{"compound": "Nb2MoSe2Te4", "space_group": "P3m1", "system": "S substituting for Se (site 1 of 2), 1 in 8", "method": "LDA", "remark": "doubtful: the cells may differ in a second way, such as a distortion that only some of them made, so their differences needn't come from the stated change", "DOS near EF (about ±0.4 eV) [states/eV per atom]": 0.660}
{"compound": "monoclinic MgCd4ZnS6", "space_group": "Pm", "system": "neutral vacant Cd site (site 2 of 4), 24 atoms/cell", "method": "r2SCAN", "average displacement of first-nearest-neighbor atoms away from the defect site [angstrom]": -0.023, "maximum host-atom displacement Δr_max [angstrom]": 0.079}
{"compound": "trigonal BaV2CoO8", "space_group": "P-3", "system": "(10-10)-oriented surface, film thickness 4.5 Å", "method": "PBEsol", "largest local magnetic moment (spin contribution) [Bohr magnetons]": 0.723}
{"compound": "Ca2CrN3", "space_group": "P-1", "system": "Mg substituting for Ca (site 1 of 2), 1 in 12", "method": "LDA", "remark": "doubtful", "calculated widest band gap in the vicinity of the Fermi level [eV]": 0.667}
{"compound": "orthorhombic HfPt3Pd4", "space_group": "Immm", "system": "(0 1 0)-oriented surface, film thickness 6.0 Å", "method": "rev-vdW-DF2", "DOS near EF (about ±0.2 eV) [states/eV per atom]": 1.053}
{"compound": "monoclinic Mg5Sn2", "space_group": "C2/c", "system": "neutral vacant Mg site (11-fold site), supercell of 28 atoms, under magnesium-rich conditions", "method": "LDA", "remark": "doubtful: it includes the strain energy of another functional's geometry", "formation energy E_f [eV]": 0.32}
{"compound": "Al5PAsSb3", "space_group": "Imm2", "system": "(010) surface, 4.2 Å film", "method": "HSE06", "ionisation energy [eV]": 5.33}
{"compound": "rhombohedral TiIr2RhAl4", "space_group": "R-3m", "method": "PBEsol+DMFT", "remark": "not the ground state", "largest lasting magnetic moment of any d shell in the paramagnetic regime [Bohr magnetons]": 0.829, "largest instantaneous d-shell magnetic moment [Bohr magnetons]": 1.803}
{"compound": "Mg2Th", "space_group": "Fd-3m", "system": "neutral Th-on-Mg antisite, 24-atom cell, Mg-rich", "method": "MS-PBEl", "remark": "doubtful: it includes the strain energy of another functional's geometry", "formation energy E_f [eV]": 0.34}
{"compound": "orthorhombic W2Ru2CuNi3", "space_group": "Fmmm", "method": "PBEsol", "B0 [GPa]": 281}
{"compound": "tetragonal Y2Pt4Al3Ge", "space_group": "P-4m2", "system": "neutral vacant Al site (4-fold site), pure-element reservoirs, 30-atom supercell", "method": "HSE06", "remark": "doubtful: it includes the strain energy of another functional's geometry", "formation energy E_f [eV]": 2.09}
{"compound": "Fe3Ni", "space_group": "P2/m", "system": "Co substituting for Fe (8-fold site), 16.7% Co", "method": "r2SCAN", "DOS near EF (about ±0.4 eV) [states/eV per atom]": 0.640, "electron spin polarization in an energy window around EF [%]": -59.73, "net spin magnetic moment per cell [Bohr magnetons]": 17.49, "largest local magnetic moment (spin contribution) [Bohr magnetons]": 2.937}
{"compound": "CuSiO3", "space_group": "Pmma", "system": "Se substituting for Cu, 1 in 8", "method": "rVV10", "remark": "not the ground state", "calculated widest band gap in the vicinity of the Fermi level [eV]": 1.461, "calculated energy gap between occupied and unoccupied states [eV]": 0.111, "measured": "undoped CuSiO3 (dehydrated dioptase, R-3): band gap 3.52 eV (powder, 300 K, UV-VIS reflectance)"}
{"compound": "orthorhombic AgCu2GaTe4", "space_group": "Amm2", "method": "r2SCAN", "calculated band gap Eg [eV]": 0.00}
{"compound": "Fe5O8", "space_group": "C2/m", "system": "(100) surface, 14.3 Å film", "method": "r2SCAN", "average nearest-neighbor distance [angstrom]": 1.879, "separation of the film's two opposite outermost atomic planes [angstrom]": 12.77, "min. internuclear distance [angstrom]": 1.789}
{"compound": "trigonal W2AgCuAl8", "space_group": "P312", "system": "neutral vacant Al site (next to 1 Ag, 8 Al, 1 Cu and 2 W), pure-element reservoirs, 36-atom supercell", "method": "MACE-MPA-0 (machine-learned potential)", "formation energy E_f [eV]": 1.49}